Computed values

ZnTiSb2 (R3m), sheet, 3 layers / PBE+D3(BJ) (remark: doubtful) / E<sub>vac</sub> − E<sub>F</sub>: 4.41 eV
CoWP (Pnma), (001) surface, 10.0 Å thin film / r2SCAN / E<sub>vac</sub> − E<sub>F</sub>: 4.32 eV
HfVN2 (P-6m2), (11-20) surface, 8.9 Å film / PBEsol / E<sub>vac</sub> − E<sub>F</sub>: 2.90 eV
Co<sub>4</sub>Pd<sub>3</sub> (C2/m), (100) surface, 15.6 Å thin film / optB86b-vdW / E<sub>vac</sub> − E<sub>F</sub>: 4.90 eV
ThHg2 (P63/mmc), (11-20) surface, 4.8 Å film / r2SCAN / E<sub>vac</sub> − E<sub>F</sub>: 4.00 eV
LiMnAs (P4/nmm), (100) surface, 7.6 Å thin film / PBE (remark: not the ground state) / E<sub>vac</sub> − E<sub>F</sub>: 3.27 eV
TaNbN (P4/nmm), (100) surface, 7.9 Å thin film / r2SCAN / E<sub>vac</sub> − E<sub>F</sub>: 3.59 eV
HfNiSi<sub>2</sub> (Pmn2<sub>1</sub>), (100) surface, 5.7 Å thin film / vdW-DF / E<sub>vac</sub> − E<sub>F</sub>: 4.11 eV
ZnIn2S4 (P63mc), sheet, 2 layers / PBE+D3(BJ) (remark: doubtful) / E<sub>vac</sub> − E<sub>F</sub>: 6.87 eV
WSTe (P63mc), sheet, 3 layers / PBE+D3(BJ) (remark: doubtful) / E<sub>vac</sub> − E<sub>F</sub>: 3.00 eV
cubic aluminium antimonide, (110) surface, 6.5 Å thin film / WC / E<sub>vac</sub> − E<sub>F</sub>: 4.98 eV; vs experimental value: work function = 4.86 eV ((110) face)
HfSeTe (P-3m1), free-standing 2D crystal, 4-layer / r2SCAN / E<sub>vac</sub> − E<sub>F</sub>: 4.85 eV
Na (P63/mmc), (0001) surface, 15.5 Å film / RPBE / E<sub>vac</sub> − E<sub>F</sub>: 2.83 eV; vs experimental value: Na (Im-3m): work function = 2.75 eV (very pure sample)
TiMo (Cmmm), (010) surface, 11.6 Å thin film / r2SCAN / E<sub>vac</sub> − E<sub>F</sub>: 4.69 eV
gold, thin film exposing the (001) face, around 10 Å in thickness / RPBE / E<sub>vac</sub> − E<sub>F</sub>: 4.89 eV
FeAsS (P21/c), (001) surface, 10.7 Å film / PBEsol (remark: doubtful) / E<sub>vac</sub> − E<sub>F</sub>: 4.92 eV
BiSb<sub>3</sub>SeTe<sub>5</sub>, neutral antimony monovacancy (VSb) (site 2 of 3) in a sheet, 20 atoms per supercell / PBEsol (remark: doubtful) / E<sub>vac</sub> − E<sub>F</sub>: 5.15 eV
Zr<sub>2</sub>NbN<sub>3</sub> (P-3m1), (10-10) surface, 11.1 Å thin film / PBEsol / E<sub>vac</sub> − E<sub>F</sub>: 3.27 eV
MoNiSi (F-43m), (110) surface, 7.8 Å thin film / BLYP / E<sub>vac</sub> − E<sub>F</sub>: 4.07 eV
β-elemental tin (I4<sub>1</sub>/amd), (110) surface, 10.5 Å thin film / r2SCAN / E<sub>vac</sub> − E<sub>F</sub>: 4.34 eV; vs experimental value: Sn (I41/amd): work function = 4.4 eV (clean surface in vacuum)
CoNiCu (P3m1), (11-20) surface, 6.3 Å thin film / PBE / E<sub>vac</sub> − E<sub>F</sub>: 4.43 eV
Mo<sub>3</sub>B<sub>2</sub> (P4/mbm), (100) surface, 12.0 Å thin film / LDA / E<sub>vac</sub> − E<sub>F</sub>: 4.74 eV
WMo<sub>2</sub>Si<sub>6</sub> (Immm), (001) surface, 14.4 Å thin film / PBEsol / E<sub>vac</sub> − E<sub>F</sub>: 4.87 eV
MoReS<sub>2</sub>Se<sub>2</sub> (Cm), free-standing 2D crystal, number of layers: 1 / rev-vdW-DF2 (remark: doubtful) / E<sub>vac</sub> − E<sub>F</sub>: 4.22 eV